* TaNb₁₀ in C2/m, ε_biax = +0.5% in the (001) plane: r²SCAN cell volume per atom 18 A^3/atom
* NbS₃ in Cmcm: HSE06+D3(BJ) cell volume per atom 17 A^3/atom
* ScIn3C3 in P63/mmc: r²SCAN cell volume per atom 15 A^3/atom
* Mo₃Co₄Ni₅ in P4/mmm, -2.25% axial strain in the [110] direction: GGA-PBEsol cell volume per atom 11 A^3/atom
* HfZrTaS₆ in P3m1: rev-vdW-DF2 cell volume per atom 21 A^3/atom
* CeFeGe₂ in Cmcm: HSE cell volume per atom 18 A^3/atom
* TiNbSn₂As₂ in P4mm: BEEF-vdW cell volume per atom 20 A^3/atom
* BaLa2MnS5 in I4/mcm, spins ferromagnetic: r²SCAN cell volume per atom 25 A^3/atom [experiment: BaLa2MnS5 (I4/mcm): volume = 24.40 Å³/atom (diffraction)]
* CsRbK2Sr4Bi4 in I4mm, +0.8% biaxial strain in the (001) plane: GGA-PBEsol cell volume per atom 46 A^3/atom
* HfCrRuAl in F4̄3m, ↑↑ spin arrangement: DFT-LDA cell volume per atom 15 A^3/atom
* ordered MgS₀.₁₂₅Se₀.₈₇₅ in P3m1, ε_biax = -3% in the (0001) plane: r²SCAN cell volume per atom 25 A^3/atom
* ZrPtSe4 in P2/m: vdW-DF-C09 cell volume per atom 23 A^3/atom
* Ce2O2Cl5 in Cmmm: SevenNet-0 (machine-learned potential) cell volume per atom 29 A^3/atom
* SrAu₄Sb₄ in I4/m: PET-OMAD-S (machine-learned potential) cell volume per atom 25 A^3/atom
* ScMnPd₄ in F4̄3m: SevenNet-0 (machine-learned potential) cell volume per atom 17 A^3/atom
* HfTa₂TiO₈ in P2/m, external pressure of 7.5 GPa: GGA-PBEsol cell volume per atom 11 A^3/atom
* SbS in P-3m1: r²SCAN+D3(BJ) cell volume per atom 26 A^3/atom
* AlSI in P2₁/m: HSE06+D3(BJ) cell volume per atom 28 A^3/atom
* Au: GGA-PBEsol cell volume per atom 17 A^3/atom [experiment: volume = 16.96 Å³/atom (diffraction)]
* Ca₂BiTaO₆ in Amm2: MACE-MPA-0 (machine-learned potential) cell volume per atom 22 A^3/atom
* In₃As₂Sb in Immm: r²SCAN cell volume per atom 25 A^3/atom
* MgHf₂N in C2/m: MS0 cell volume per atom 17 A^3/atom
* In6WO12 in R-3: HSE cell volume per atom 12 A^3/atom [experiment: volume = 12.19 Å³/atom (diffraction)]
* Mg2Pt2Ga in Immm: PET-MAD-S 1.6 (machine-learned potential) cell volume per atom 17 A^3/atom